Simulation summary

Within PET-OMAD-S (machine-learned potential), tetragonal Zn$_{4}$P$_{2}$IBr (space group #82) is found to have an energy of formation of -0.4 eV per atom.
orthorhombic MoHf$_{5}$ (space group #65) was studied in HSE06, where its energy of formation equals 0.0 eV per atom.
Within r2SCAN, rock-salt CaTe (space group Fm-3m) is found to have a theoretical band gap of 2.0 eV. Experimentally, it has an optical gap of 4.1 eV.
rhombohedral Ge$_{2}$Sn$_{3}$ (space group #160) (biaxial ε$_{∥}$ = +4.5%, (0001) plane) was studied in LC-ωPBE, where its theoretical band gap equals 3.0 eV.
NbW3 (space group P4/mmm) was studied in PET-OMAD-S (machine-learned potential), where its elastic constant C44 equals 97.22 GPa, its Poisson's ratio (Hill average) equals 0.332, its longitudinal speed of sound in a polycrystal equals 4.833 km/s, its transverse speed of sound in a polycrystal equals 2.426 km/s and its elastic Debye temperature equals 320.9 K.
rhombohedral LuLiSiCO$_{6}$ (space group #146) was studied in LDA, where its hole mass (harmonic mean over directions) equals 2.355 m_e.
Within r2SCAN, Mg3Hf2TiIr3Ga3 (space group Imm2) (+1.2% biaxial strain in the (001) plane) is found to have an energy relative to the unstrained cell of 1.602 meV/atom and a mean in-plane stress, positive in tension of 1.377 GPa.
tetragonal CoLaGe$_{3}$ (space group #107) was studied in MS1, where its theoretical band gap equals 0.0 eV. Experimentally, it has a band gap of 0 eV (a metal, no gap).
orthorhombic Al$_{3}$CuNi$_{2}$ (space group #65) (under 20 GPa) was studied in MS1, where its volume equals 11 Å³ per atom.
Within PBEsol, trigonal Ge$_{3}$C (space group #156) is found to have an energy of formation of 0.6 eV per atom.
Within HSE06, WTi2C2Si (space group P63/mmc) is found to have a density of states within about 0.4 eV of the Fermi level of 0.369 states/eV per atom, a shear modulus (Hill average) of 138.8 GPa, a Young's modulus (Hill average) of 346.4 GPa, an elastic constant C11 of 386.4 GPa, an elastic constant C12 of 132.2 GPa and an elastic constant C13 of 164.8 GPa.
Within r2SCAN, chalcopyrite magnesium silicon arsenide (strained +1.8% in shear between [001] and [100]) (remark: without LO-TO splitting) is found to have a top optical phonon of 393 cm⁻¹.
monoclinic SnSi$_{3}$ (space group #8) (biaxial ε$_{∥}$ = -1.5%, (001) plane) was studied in SevenNet-0 (machine-learned potential), where its volume equals 23 Å³ per atom.
Within PBEsol, orthorhombic TaNa$_{3}$Se$_{2}$S$_{2}$ (space group #42) is found to have a volume of 30 Å³ per atom.
Within vdW-DF-C09, cubic PtSTe (space group #216) (remark: doubtful: it includes the strain energy of another functional's geometry) is found to have an energy of formation of -0.4 eV per atom.
Pb2SBr2 (space group R-3m) was studied in SCAN+rVV10, where its hole mass (harmonic mean over directions) equals 0.470 m_e.
Within LAK, NaLi2Zr3Rh3Sn3 (space group Imm2) (remark: doubtful) is found to have a mean electron mass of 2.24 electron masses.
tetragonal CaRb$_{2}$Cl$_{2}$I$_{2}$ (space group #139) (biaxial ε$_{∥}$ = +1%, (001) plane) was studied in r2SCAN, where its lattice constant a equals 5.432 Å, its lattice constant c equals 18.51 Å, its density equals 3.257 g/cm³, its mean distance to the nearest neighbour equals 3.096 Å, its shortest distance from Ca to its first shell of neighbours equals 2.716 Å and its longest distance from Ca to its first shell of neighbours equals 2.716 Å.
Within SevenNet-l3i5 (machine-learned potential), hexagonal Zn$_{2}$RuGe (space group #194) (remark: doubtful: it relaxed to a cell whose proportions differ from the given one's by over 8%) is found to have an energy of formation of -0.1 eV per atom.
trigonal lithium hexachlorohafnate (space group #162) was studied in LDA, where its energy of formation equals -2.2 eV per atom.
trigonal Sn$_{3}$NbS$_{8}$ (space group #164) was studied in r2SCAN+SOC, where its density of states within about 0.4 eV of the Fermi level equals 0.288 states/eV per atom.
Within r2SCAN, monoclinic MgSnPb$_{2}$Se$_{4}$ (space group #6) is found to have a mean distance from the Mg site to its 4 nearest neighbours of 2.587 Å.
tetragonal Ga$_{2}$FeTe$_{4}$ (space group #111) (-3.6% axial strain in the [001] direction) was studied in WC (remark: not the ground state), where its net moment equals 0.6 μB per atom.
ZnHgIn2F10 (space group P-1) was studied in HSE06, where its theoretical smallest direct gap equals 4.263 eV.